DFT results

When orthorhombic ordered Sn0.25Si0.75O2 in Cmmm, No. 65 is calculated with DFT (PBEsol), the volume is 8.9 Å³ per atom.
We ran DFT-LDA on orthorhombic ordered Ta0.75Nb0.25C in Pmmm, No. 47 (remark: doubtful: it includes the strain energy of another functional's geometry) and found that its energy relative to the I4/mmm order is -0.242 meV/atom.
When cubic ordered AlSb0.75P0.25 in P-43m, No. 215 ((001) biaxial strain, ε = -1%) is calculated with HSE06@PBE, the theoretical band gap is 1.43 eV.
We ran HSE06@PBE on orthorhombic Ga2B2N3As in Pmm2, No. 25 and found that its theoretical smallest direct gap is 2.473 eV.
When cubic Sc4Ni3O6F6 in I-43m, No. 217 is calculated with PBE+U, the volume is 14.0 Å³ per atom.
We ran DFT (PBEsol) on rhombohedral lithium niobium oxide Li7NbO6 in R3, No. 146 ((10-10) biaxial strain, ε = +3%) (remark: doubtful) and found that its hole mass (harmonic mean over directions) is 1.311 m_e.
When a free-standing 2D crystal of GeSb2SeTe3 (biaxially strained in plane by +3%) is calculated with r2SCAN meta-GGA (remark: doubtful), the electron affinity is 5.26 eV.
When rhombohedral Ga3Al2N4As in R3m, No. 160 is calculated with DFT (PBE), the theoretical band gap is 0.00 eV.
When trigonal indium aluminum antimonide In5AlSb6 in P3m1, No. 156 is calculated with HSE06 hybrid DFT, the theoretical smallest direct gap is 0.621 eV.
When monoclinic tantalum molybdenum selenide TaMoSe4 in Cm, No. 8 ((100) biaxial strain, ε = -1%) is calculated with PBE+D3(BJ), the longest distance from Se to its first shell of neighbours is 2.569 Å and the strain normal to the (100) plane is 0.456 %.
We ran r2SCAN meta-GGA on orthorhombic SiC in Pmma, No. 51 (under 4 GPa) and found that its volume is 10.4 Å³ per atom. As measured, SiC (51-layer polytype, R3m) at ambient pressure has a volume of 10.34 Å³/atom (diffraction).
We ran DFT (PBE) on a free-standing 2D crystal of GaSbTe3 and found that its work function is 5.01 eV.
We ran DFT (PBE) on orthorhombic TaWMo intermetallic in Fmm2, No. 42 (+3% axial strain along [100] at fixed cross-section) and found that its density of states within about 0.2 eV of the Fermi level is 0.514 states/eV per atom, its mean Fermi velocity is 6.959 10⁵ m/s, its energy relative to the unstrained cell is 18.46 meV/atom and its uniaxial stress, positive in tension is 11.50 GPa.
We ran PET-OMat-S (machine-learned potential) on orthorhombic Zr2O3S in Pmm2, No. 25 ((001) biaxial strain, ε = -2%) and found that its volume is 16.7 Å³ per atom.
When T′-La2CuO4 (+1.5% [100] uniaxial strain) is calculated with PBE+D3, the theoretical band gap is 0.00 eV.
We ran DFT (PBEsol) on monoclinic hafnium zirconium nitride HfZr5N6 in Cm, No. 8 ((001) biaxial strain, ε = -0.8%) and found that its density of states within about 0.4 eV of the Fermi level is 0.253 states/eV per atom, its energy relative to the unstrained cell is 2.609 meV/atom and its mean in-plane stress, positive in tension is -4.379 GPa.